Calculated properties

compound  symmetry  case  measured  method  remark  volume [Å³ per atom]
FeAl2O4  Fd-3m  -2% uniaxial strain along [110]  unstrained FeAl2O4 (Fd-3m): volume 9.69 Å³/atom (diffraction)  PBE  -  9.8
Co2GdSi2  I4/mmm, tetragonal  uniaxially strained by +2.4% along [001]  -  MACE-MPA-0 (machine-learned potential)  -  15.1
AlLa2N4Sc  R3m, rhombohedral  -  -  PET-OMat-S (machine-learned potential)  -  14.1
O6Pb2TiZr  R3m, rhombohedral  -  -  MACE-MPA-0 (machine-learned potential)  -  14.1
C7PbSi6  R3m, rhombohedral  -  -  r²SCAN+rVV10  -  11.3
AsCoLa  P63/mmc, hexagonal  -  -  PBE  -  20.6
C2GeMn6Si  P4/mmm, tetragonal  -  -  MACE-MPA-0 (machine-learned potential)  -  11.1
NbPScTe2  R3m, rhombohedral  -  -  optB88-vdW  -  24.0
GeSi3Ti2V2  Pm, monoclinic  uniaxially strained by +1.2% along [100]  -  r2SCAN  -  14.3
GePt2  P63/mmc, hexagonal  -  -  PET-MAD-S 1.6 (machine-learned potential)  doubtful: it relaxed to a cell whose proportions differ from the given one's by over 8%  15.3
CaO3Ti  Cmcm, orthorhombic  -  CaO3Ti (Pnma): volume 11.18 Å³/atom (diffraction)  r2SCAN  -  11.2
Fe2MnPd3  P4/mmm, tetragonal  -  -  PBE  -  14.3
MnFe2Co  P2/m  +2% biaxial strain in the (001) plane  -  PET-OMat-S (machine-learned potential)  -  11.6
CdS5SeZn5  P3m1, trigonal  +0.8% (10-10) biaxial strain  -  PBE  -  21.9
Co2Sn2Zr  I4/mmm, tetragonal  -  -  PBEsol  -  17.5
S4SnV  P-3m1, trigonal  -  -  vdW-DF  -  22.6
calcite-type CNiO3  -  -0.5% (0001) biaxial strain  unstrained CNiO3 (R-3c): volume 9.05 Å³/atom (diffraction)  SevenNet-0 (machine-learned potential)  -  9.2
rutile-type O2Si  -  -  volume 7.75 Å³/atom (diffraction)  PET-OMat-S (machine-learned potential)  -  8.1
BCa3N3  P4/mmm, tetragonal  -  volume 14.78 Å³/atom (diffraction)  PET-OMat-S (machine-learned potential)  -  14.8
Sn2GeSi  Pmm2  -  -  SevenNet-0 (machine-learned potential)  doubtful: it relaxed to a cell whose proportions differ from the given one's by over 8%  28.3
CaIr2As2  I4/mmm  -  -  PBEsol  -  18.7
Ba2PbTiO6  Fm-3m  -  -  PBEsol  -  14.1
CoFeNi2  Pmm2, orthorhombic  -1.2% (100) biaxial strain  -  MACE-MPA-0 (machine-learned potential)  -  11.1
YSc2In2N5  Imm2  -0.8% biaxial strain in the (001) plane  -  r2SCAN  -  12.4